Within PET-OMAD-S (machine-learned potential), B1 cadmium sulphide is found to have a compression modulus of 77 GPa. Measurements on CdS (greenockite, P63mc) find a bulk modulus of 60.7 GPa (single crystal, 298 K, adiabatic, constant electric field).

Ni3 Te3 Tl1 (P6₃/m) was studied in SevenNet-l3i5 (machine-learned potential), where its compression modulus equals 33 GPa.

Lu2 N3 Y1 (Immm) was studied in DFT (PBE), where its compression modulus equals 165 GPa.

Within PET-MAD-S 1.6 (machine-learned potential), Mo1 Si2 Ta1 (R3̄m) is found to have a compression modulus of 160 GPa.

C3 N1 V4 (Pm3̄m) was studied in PET-OMat-S (machine-learned potential), where its compression modulus equals 282 GPa.

Within DFT (PBE), tiemannite (mercuric selenide) is found to have a compression modulus of 43 GPa. In the lab, HgSe (F-43m) shows a bulk modulus of 51.6 GPa (zinc blende, high-pressure elastic constant measurement).

Within SevenNet-0 (machine-learned potential), C1 Si9 (I4̄) is found to have a compression modulus of 92 GPa.

Within MACE-MPA-0 (machine-learned potential), Ge5 N8 Sn1 (R3̄m) is found to have a compression modulus of 193 GPa.

Cl1 Hg1 P1 Sr1 (Pmm2) was studied in DFT (PBE), where its compression modulus equals 22 GPa.

Within PET-OMAD-S+D3(BJ) (machine-learned potential), In4TeSeS2 (P3m1) is found to have a compression modulus of 35 GPa.

Pb1 Si5 Sn2 (Cmm2) was studied in PET-OMAD-S (machine-learned potential), where its compression modulus equals 61 GPa.

C4 Hf3 Nb1 (Pm3̄m) was studied in DFT (PBE), where its compression modulus equals 252 GPa.

Within GFN1-xTB (tight binding), Al4 As3 Sb1 (Pmm2) (constrained to the Ga₄As₃Sb lattice) is found to have a compression modulus of 36 GPa.

Mo1 N2 Zr1 (P6̄m2) was studied in PET-OMat-S (machine-learned potential), where its compression modulus equals 265 GPa.

C2 Si1 Zr1 (P3m1) was studied in PET-MAD-S 1.6 (machine-learned potential), where its compression modulus equals 163 GPa.

Within r2SCAN meta-GGA, NbC (niobium monocarbide) (Fm3̄m) (constrained to the VC lattice) is found to have a compression modulus of 735 GPa. In experiments on unstrained NbC (NaCl type, Fm-3m), the bulk modulus is 311 GPa.

Within DFT (PBEsol), Al1 In1 O3 (P6₃/mmc) (constrained to the InGaO₃ lattice) is found to have a compression modulus of 153 GPa.

Within PBE+D3(BJ), rhombohedral Bi2Se3 (R-3m) is found to have a compression modulus of 39 GPa. Measurements on it find a bulk modulus of 32.9 GPa (powder, equation-of-state fit).

Within PET-OMat-S (machine-learned potential), HfTaGa4 (Pmmm) is found to have a compression modulus of 105 GPa.

Within DFT-LDA, zinc blende ZnS (F4̄3m) is found to have a compression modulus of 86 GPa. In the lab, it shows a bulk modulus of 77.1 GPa (sphalerite, 298 K, adiabatic).

FeSiAs (F-43m) was studied in DFT (PBEsol), where its compression modulus equals 156 GPa.

Co1 Mn1 Pd1 Pt1 (Pmmm) was studied in MACE-MPA-0 (machine-learned potential), where its compression modulus equals 176 GPa.

Within DFT-LDA, In1 N2 Sc1 (P3m1) is found to have a compression modulus of 88 GPa.

Within DFT (PBE), TaNbSi (P3m1) is found to have a compression modulus of 161 GPa.

cubic Laves phase ThIr₂ was studied in SevenNet-0 (machine-learned potential), where its compression modulus equals 205 GPa.

Cd6 S1 Se4 Te1 (P3m1) was studied in PET-OMat-S (machine-learned potential), where its compression modulus equals 43 GPa.

fluorite-type PtSn₂ was studied in PET-OMat-S (machine-learned potential), where its compression modulus equals 92 GPa.

Within DFT (PBEsol), TiSiO₄ (titanium orthosilicate) (Pmc2₁) is found to have a compression modulus of 15 GPa.

Within GFN1-xTB (tight binding), B1 Ga5 N6 (R3) is found to have a compression modulus of 120 GPa.

Within MACE-MPA-0 (machine-learned potential), O4 V1 W1 (Cmmm) (remark: doubtful: it relaxed to a cell whose proportions differ from the given one's by over 8%) is found to have a compression modulus of 186 GPa.

Within SevenNet-0 (machine-learned potential), Ir1 Na1 Si3 (I4mm) (remark: doubtful: it relaxed to a cell whose proportions differ from the given one's by over 8%) is found to have a compression modulus of 99 GPa.

Ge4 Mg1 O10 Zn1 (Amm2) was studied in SevenNet-0 (machine-learned potential), where its compression modulus equals 166 GPa.